In4AlP5 in I-4m2; GFN1-xTB (tight binding) (remark: without LO-TO splitting); top optical phonon: 366 cm⁻¹
cubic HgSrKSb in #216; r2SCAN (remark: without LO-TO splitting); top optical phonon: 137 cm⁻¹
tetragonal V2Se in #129; HSE06+D3(BJ) (remark: without LO-TO splitting); top optical phonon: 360 cm⁻¹
orthorhombic AgYS2 in #19; PBEsol (remark: without LO-TO splitting); top optical phonon: 332 cm⁻¹
rhombohedral Zn4HgSTe4 in #160; Stillinger-Weber (force field) (remark: without LO-TO splitting); top optical phonon: 394 cm⁻¹
tetragonal NbTiSc2Ge2 in #115; HSE06 (remark: without LO-TO splitting); top optical phonon: 314 cm⁻¹
In4AlN3Sb2 in Imm2; PBEsol (remark: without LO-TO splitting); top optical phonon: 638 cm⁻¹
hexagonal Al4MgSr in #191, -1% uniaxial strain along [11-20]; HSE06 (remark: without LO-TO splitting); top optical phonon: 346 cm⁻¹
Al5N2As3 in I-4m2, on the lattice of Ga5N2As3; r2SCAN (remark: without LO-TO splitting); top optical phonon: 544 cm⁻¹
tetragonal MnBaGe in #129, at 2 GPa; SevenNet-l3i5 (machine-learned potential) (remark: doubtful: it relaxed to a cell whose proportions differ from the given one's by over 8%; without LO-TO splitting); top optical phonon: 245 cm⁻¹
tetragonal Bi2O2Te (bismuth oxytelluride) in #139; HSE06 (remark: without LO-TO splitting); top optical phonon: 399 cm⁻¹
TaTe4 in P4/mcc; PET-OMAD-S (machine-learned potential) (remark: without LO-TO splitting); top optical phonon: 180 cm⁻¹
trigonal TlGeGaF6 in #143, on the lattice of TlSnGaF6; PBEsol (remark: without LO-TO splitting); top optical phonon: 520 cm⁻¹
tetragonal Cs2GeF2Cl4 in #139, at 3 GPa; r2SCAN+D3(BJ) (remark: without LO-TO splitting); top optical phonon: 569 cm⁻¹
monoclinic SnSi2 in #12; r2SCAN (remark: without LO-TO splitting); top optical phonon: 496 cm⁻¹
cubic Co3VS4 in #215; r2SCAN (remark: without LO-TO splitting); top optical phonon: 472 cm⁻¹
monoclinic Sc2LuS4 in #12; PBEsol (remark: without LO-TO splitting); top optical phonon: 350 cm⁻¹
SbN9 in R-3; rVV10 (remark: without LO-TO splitting); top optical phonon: 2107 cm⁻¹
Rb2NaCaF6 in Fm-3m, at 6 GPa; r2SCAN (remark: without LO-TO splitting); top optical phonon: 498 cm⁻¹
tetragonal TaP (tantalum phosphide) in #109, -3.6% uniaxial strain along [001]; r2SCAN (remark: without LO-TO splitting); top optical phonon: 424 cm⁻¹ [measured: unstrained TaP (non-centrosymmetric body-centred tetragonal (NbAs type), I41md): highest zone-centre phonon = 410.9 cm⁻¹ (single crystal, 300 K, polarized micro-Raman)]
tetragonal RhVNb2 in #123, +4.5% biaxial strain in the (001) plane; PET-OMAD-S (machine-learned potential) (remark: without LO-TO splitting); top optical phonon: 257 cm⁻¹
trigonal IrNaTe2 in #164; PET-OMAD-S (machine-learned potential) (remark: without LO-TO splitting); top optical phonon: 181 cm⁻¹
tetragonal In6TiHfSc4 in #139; PET-OMat-S (machine-learned potential) (remark: without LO-TO splitting); top optical phonon: 232 cm⁻¹
orthorhombic Pd2Ta in #63; PBEsol (remark: without LO-TO splitting); top optical phonon: 218 cm⁻¹